TiZr19Sb12N3Te (P312) / DFT-r2SCAN / volume 20.6 Å3/atom
Nb3Ca2Ge4 (P2_1/c) / DFT-r2SCAN / heat of formation -0.57 eV atom⁻¹
CuBaP (P6_3/mmc) / r2SCAN+rVV10 / K0 66 GPa
Zn8Cd7EuTe8Se8 (R3m) / r2SCAN+rVV10 / density 5.60 g cm⁻³ / formation energy with respect to competing phases 71 meV per atom / atomization energy per atom 2.79 eV atom⁻¹
Al3TlRbCs3S8 (Cc), start: r²SCAN / GW (G0W0 from r2SCAN) / calculated VBM–CBM gap 3.44 eV
Na2Sn(OH)6 (R-3), scheme: MBD-FI, parts: layers / HSE06 without dispersion (on r2SCAN+rVV10's structures) / exfoliation energy (HSE06, no vdW correction) 9.6 meV Å⁻²
ordered ZnSe0.5S0.5 (R3m) / DFT-r2SCAN / volume 21.1 Å3/atom
TcSnBi14As8S12 (P3m1) / r2SCAN+rVV10 / layer exfoliation energy 18.5 meV Å⁻²
LiGe2SiP3 (Pmc2_1) / the study of doping limits (r2SCAN, against HSE06's band edges) / p-type doping limit relative to the valence band maximum 0.62 eV / E_CBM − E_pin for n-type doping 0.60 eV / lesser of the p-type doping limit above EV and the n-type doping limit below EC 0.60 eV
Bi2Ti4O11 (C2/m) / DFT-r2SCAN / density 6.29 g cm⁻³ / formation energy with respect to competing phases -2 meV per atom / atomization energy per atom 5.96 eV atom⁻¹; vs observed: Bi2Ti4O11 (C2/c): density 6.1 g/cm³ (single crystal, pycnometric)
Au2Ta (I4/mmm) / revTPSS / calculated VBM–CBM gap 0.00 eV
Al2BeSiAs4 (Pc) / DFT-r2SCAN / volume 20.9 Å3/atom
Na12C5N10 (C2/m) / r2SCAN+rVV10 / heat of formation -0.55 eV atom⁻¹
Hg2Ag2SiSeS4 (P1) / DFT-r2SCAN / volume 23.7 Å3/atom
La2Ni2S (R-3m), (01-15) surface, no spin / DFT-PBEsol / γ_surf 0.93 J m-2
YLaB2O6 (P-1) / PBEsol ΔSCF, scaled to measurement / estimated lowest 4f→5d absorption energy of Ce³⁺ 3.41 eV